{"compound": "HgZnTe2", "space_group": "P1", "system": "neutral Te vacancy (V_{Te}) (site 6 of 6), 24-atom simulation cell", "method": "GW (G0W0@r2SCAN)", "calculated widest DOS gap near the Fermi level EF [eV]": 1.613, "calculated energy gap between occupied and unoccupied states [eV]": 1.613}
{"compound": "HgZn7S8", "space_group": "Cm", "method": "PBEsol", "calculated widest DOS gap near the Fermi level EF [eV]": 1.437, "calculated energy gap between occupied and unoccupied states [eV]": 1.437}
{"compound": "magnesium aluminium oxide (MgAl2O4)", "space_group": "I41/amd", "method": "mBJ", "calculated widest DOS gap near the Fermi level EF [eV]": 7.503, "calculated energy gap between occupied and unoccupied states [eV]": 7.503}
{"compound": "orthorhombic perovskite yttrium orthoscandate", "system": "La-for-Sc substitution (La_{Sc}), 1 out of 8", "method": "PBEsol", "calculated widest DOS gap near the Fermi level EF [eV]": 4.084, "calculated energy gap between occupied and unoccupied states [eV]": 4.084, "measured": "YScO3 (phase not stated): band gap = 5.8 eV (film, co-sputtered on Ge)"}
{"compound": "Ga2GeS", "space_group": "I-42d", "method": "r2SCAN", "calculated widest DOS gap near the Fermi level EF [eV]": 1.143, "calculated energy gap between occupied and unoccupied states [eV]": 1.143}
{"compound": "cubic magnesium dioxide", "method": "PBEsol+D3(BJ)", "calculated widest DOS gap near the Fermi level EF [eV]": 4.101, "calculated energy gap between occupied and unoccupied states [eV]": 4.101, "measured": "MgO2 (Pa-3): optical gap = 4.41 eV (nanostructure, UV-Vis absorption)"}
{"compound": "Mg6La3Zn3AsP8", "space_group": "P31m", "system": "close dopant pair", "method": "HSE06", "calculated widest DOS gap near the Fermi level EF [eV]": 1.134, "calculated energy gap between occupied and unoccupied states [eV]": 1.134}
{"compound": "half-Heusler ZrIrAs", "space_group": "F-43m", "method": "DSH", "calculated widest DOS gap near the Fermi level EF [eV]": 0.949, "calculated energy gap between occupied and unoccupied states [eV]": 0.949}
{"compound": "GaAl6P4As3", "space_group": "Imm2", "method": "r2SCAN-L", "calculated widest DOS gap near the Fermi level EF [eV]": 1.438, "calculated energy gap between occupied and unoccupied states [eV]": 1.438}
{"compound": "trisilver arsenate (Ag3AsO4)", "space_group": "P-1", "system": "neutral O vacancy (V_{O}) (site 2 of 4), 32-atom simulation cell", "method": "r2SCAN", "calculated widest DOS gap near the Fermi level EF [eV]": 1.055, "calculated energy gap between occupied and unoccupied states [eV]": 1.055, "measured": "undoped Ag3AsO4 (P-43n): band gap = 1.55 eV (powder, diffuse reflectance)"}
{"compound": "KZnP", "space_group": "P63/mmc", "system": "Se-for-P substitution (Se_{P}), 1 out of 8", "method": "HSE06", "calculated widest DOS gap near the Fermi level EF [eV]": 1.166, "calculated energy gap between occupied and unoccupied states [eV]": 0.000}
{"compound": "Ga3Al5As8", "space_group": "Cm", "system": "neutral As-on-Ga antisite defect (As_{Ga}) (site 2 of 2), 64-atom simulation cell", "method": "DD-PBE0+SOC", "remark": "doubtful", "calculated widest DOS gap near the Fermi level EF [eV]": 0.896}
{"compound": "anhydrous lithium hydroxide (LiOH)", "space_group": "P4/nmm", "system": "neutral O interstitial (O_{i}), 48-atom simulation cell", "method": "HSE06+D3(BJ)", "calculated widest DOS gap near the Fermi level EF [eV]": 5.763, "calculated energy gap between occupied and unoccupied states [eV]": 5.763}
{"compound": "SrPb2F6", "space_group": "Immm", "system": "neutral Sr interstitial (Sr_{i}), 36-atom simulation cell", "method": "PBEsol", "calculated widest DOS gap near the Fermi level EF [eV]": 2.436, "calculated energy gap between occupied and unoccupied states [eV]": 1.305}
{"compound": "PbCd3S3Se", "space_group": "Cm", "method": "TPSSh", "calculated widest DOS gap near the Fermi level EF [eV]": 1.285, "calculated energy gap between occupied and unoccupied states [eV]": 1.285}
{"compound": "bismuth orthoborate (BiBO3)", "space_group": "P21/c", "system": "As-for-Bi substitution (As_{Bi}), 1 out of 8", "method": "HSE06", "calculated widest DOS gap near the Fermi level EF [eV]": 4.547, "calculated energy gap between occupied and unoccupied states [eV]": 4.547}